DFT results

Calculations on RuCoNi2 in P-6m2 with v2-sregTM yield a DOS within ~0.4 eV of EF of 1.272 states/eV per atom, a spin polarization near EF of -32.27 % and a highest spin moment of any atom of 1.858 μB.
With DFT (PBEsol), we obtain for Y incorporated on the Sr sublattice (12-fold site) in Sr3Zn2Sn2 in C2/m (substituted fraction x = 1/15) an energy of substitution of 0.10 eV.
With DFT (PBEsol), we obtain for the neutral Cd vacancy (site 1 of 3) in MgCdSe2 in P3m1 (48-atom supercell) a calculated widest gap in the density of states around EF of 1.164 eV and a calculated energy gap between occupied and unoccupied states of 0.000 eV.
Calculations on the (110) surface of BaHg2 in Imma (8.6-Å-thick slab) with WC yield a calculated energy band gap of 0.00 eV.
Calculations on the (001) surface of V4Pd5 in I4/mmm (3.7-Å-thick slab) with DFT (PBEsol) yield a DOS within ~0.2 eV of EF of 1.203 states/eV per atom.
Calculations on Ni4ZnAl in C2/m with hybrid DFT (HSE06) yield a DOS within ~0.2 eV of EF of 0.404 states/eV per atom.
Calculations on LaPd4Pt2Sb in P-4m2 with MS1 (remark: doubtful: it includes the strain energy of another functional's geometry) yield a mixing energy relative to LaPd6Sb and LaPt6Sb in the P4/mmm structure of -15.34 meV per atom.
With SG4, we obtain for SrCu2SiS4 in I-42m a calculated energy band gap of 1.24 eV. Measurements on SrCu2SiS4 (P3121) find a band gap of 3.04 eV (powder, 295 K, diffuse reflectance).
Calculations on Ni incorporated on the Pd sublattice (12-fold site) in Pd5AgSi in P4/mmm (substituted fraction x = 1/20) with TM yield a DOS within ~0.4 eV of EF of 0.688 states/eV per atom.
With DFT (PBEsol), we obtain for neutral Ti on the Ni site in HfTiNi2Cu2In2 in P-4m2 (32-atom supercell) a DOS within ~0.4 eV of EF of 0.551 states/eV per atom, a spin polarization near EF of -1.88 %, a total spin moment per cell of 2.717 μB and a highest spin moment of any atom of 1.188 μB.
Calculations on Te substituting for P in CuPN2 in I-42d (1 in 8) with LC-ωPBE yield a calculated energy gap between occupied and unoccupied states of 6.033 eV, a total spin moment per cell of 1 μB and a highest spin moment of any atom of 0.173 μB.
With hybrid DFT (HSE06), we obtain for the (110) surface of Nb5Se4 in I4/m (20.9-Å-thick slab) a DOS within ~0.2 eV of EF of 0.368 states/eV per atom.